Simulation summary

* AuCu2Fe2NiPt2 (P-4m2), (1,1) superlattice: WC density of states within about 0.4 eV of the Fermi energy 0.618 states/eV per atom, spin polarization near E_F -55.89 %, max. atomic spin moment m_s 3.113 μB
* B2CNi2Y (I4/mmm): RPA@r2SCAN formation energy per atom -0.5 eV per atom
* As4BeGeHgSi (I-4), (3,3) superlattice: HSE06 calculated band-gap energy 1.2 eV
* PdPtY6Zn4 (Pmmm), (1,1) superlattice: r²SCAN mean atomic volume 22 A^3/atom
* Br3Cs2I3Mo (P-3m1), (2,2) superlattice: r²SCAN ρ 4.599 g/cm³, avg. NN distance r_NN 2.936 angstrom, cell length a 7.913 angstrom, lattice constant c 13.08 angstrom, avg. NN distance (Br) 2.568 angstrom, avg. NN distance (I) 2.768 angstrom
* MnP-type IrSi (Pnma): HSE06 formation energy per atom -0.9 eV per atom [measured: formation enthalpy = -127.6 kJ/mol (powder, high-temperature mixing calorimetry)]
* BiIn8Sb (P-3m1), (2,2) superlattice: MACE-MPA-0 (machine-learned potential) mean atomic volume 28 A^3/atom
* CoSi2V (P4/nmm): LDA density of states within about 0.4 eV of the Fermi energy 0.739 states/eV per atom
* FeGe3Mn2 (Cmmm): PBEsol mean atomic volume 14 A^3/atom
* BiCoGaInLa (Pmmm), (1,1) superlattice: PBEsol v_t (polycrystal) 1.980 km s⁻¹, Debye temperature (elastic) 230.7 K
* HfSe2Te2Zr (P-3m1), (2,2) superlattice: r2SCAN+D3(BJ) density of states within about 0.4 eV of the Fermi energy 0.167 states/eV per atom
* C3Nb2W2 (C2/m): PET-MAD-S 1.6 (machine-learned potential) mean atomic volume 12 A^3/atom
* GdYIn2Al4 (P4/mmm), 1 + 1 superlattice: PBEsol density of states within about 0.4 eV of the Fermi energy 0.422 states/eV per atom, spin polarization near E_F -16.16 %, G_Hill 55.83 GPa, modulus of elasticity (Hill average) 133.2 GPa, C11 143.0 GPa, C12 42.20 GPa
* Cu2HgS4Sb (I-42m): r²SCAN formation energy per atom -0.2 eV per atom
* Y6Ru4ZnCd (P4/mmm), 1 + 1 superlattice: WC (remark: doubtful: it includes the strain energy of another functional's geometry) formation energy per atom -0.4 eV per atom
* Ca4CdPt4Zn (Pmmm), (1,1) superlattice: PBEsol density of states within about 0.4 eV of the Fermi energy 0.390 states/eV per atom